First-principles data

bcc Fe (space group Im-3m)
functional: DFT-PBEsol
a-axis lattice constant: 2.787 angstrom
calculated density: 8.569 g/cc
mean nearest-neighbour distance: 2.413 angstrom
minimum interatomic distance: 2.413 angstrom
experiment: a = 2.86 Å, density 7.87 g/cm³ (α, bcc, 298 K)

monoclinic SnGe (space group Pm, #6)
functional: DFT-PBEsol
a-axis lattice constant: 6.110 angstrom
b-axis lattice constant: 4.308 angstrom
lattice parameter c: 8.659 angstrom
interaxial angle β in the conventional cell: 90.10 °

2H-WSSe (space group P6_3mc, #186), Re_W, 1 in every 8 substituted
functional: PBE+D3(BJ)
a-axis lattice constant: 3.203 angstrom
lattice parameter c: 12.41 angstrom
average distance from the dopant site to its 6 nearest neighbors: 2.468 angstrom
relative change in mean atomic volume: -1.000 %

β-Nb2N (space group P-31m)
functional: DFT-PBEsol
a-axis lattice constant: 5.266 angstrom
lattice parameter c: 4.946 angstrom
experiment: a = 5.267, c = 4.988 Å (β)

AlB2-type HfB2 (space group P6/mmm), C substituting for B, 1 in 16
functional: DFT-PBEsol
a-axis lattice constant: 3.107 angstrom
lattice parameter c: 3.458 angstrom
average distance from the dopant site to its 3 nearest neighbors: 1.768 angstrom
relative change in mean atomic volume: -0.955 %

trigonal InGa2As3 (space group P3m1, #156)
functional: DFT-PBE
a-axis lattice constant: 4.176 angstrom
lattice parameter c: 10.25 angstrom

trigonal InAlN2 (space group P3m1, #156), Ge_In, 1 in every 9, with +1.5% equibiaxial strain parallel to (0001) in the ordered crystal's frame
functional: DFT-PBE
a-axis lattice constant: 3.386 angstrom
lattice parameter c: 5.412 angstrom
average distance from the dopant site to its 4 nearest neighbors: 1.917 angstrom
relative change in mean atomic volume: -0.772 %

orthorhombic HfTi3O8 (space group Cmmm, #65), vanadium at the Ti position (site 1 of 2), 1 in every 6 substituted
functional: DFT-PBE
a-axis lattice constant: 6.628 angstrom
b-axis lattice constant: 6.664 angstrom
lattice parameter c: 6.066 angstrom
average distance from the dopant site to its 6 nearest neighbors: 1.958 angstrom
relative change in mean atomic volume: -0.637 %

hcp gold (space group P6_3/mmc, #194), Pt_Au, 1 in every 36 substituted
functional: DFT-PBE
a-axis lattice constant: 2.914 angstrom
lattice parameter c: 4.867 angstrom
average distance from the dopant site to its 12 nearest neighbors: 2.917 angstrom
relative change in mean atomic volume: -0.443 %

tetragonal Ba2HfZrO6 (space group P4/mmm, #123)
functional: DFT-PBEsol
a-axis lattice constant: 5.901 angstrom
lattice parameter c: 4.172 angstrom

rhombohedral Ca2PI (space group R-3m, #166)
functional: DFT (r2SCAN)
a-axis lattice constant: 4.307 angstrom
lattice parameter c: 22.29 angstrom
calculated density: 3.311 g/cc
mean nearest-neighbour distance: 2.991 angstrom
minimum interatomic distance: 2.858 angstrom
experiment: a = 4.31, c = 22.19 Å (diffraction)

antifluorite Rb2Te (space group Fm-3m), Se substituting for Te, 1 in 8
functional: DFT (r2SCAN)
a-axis lattice constant: 8.496 angstrom
average distance from the dopant site to its 8 nearest neighbors: 3.573 angstrom
relative change in mean atomic volume: -2.063 %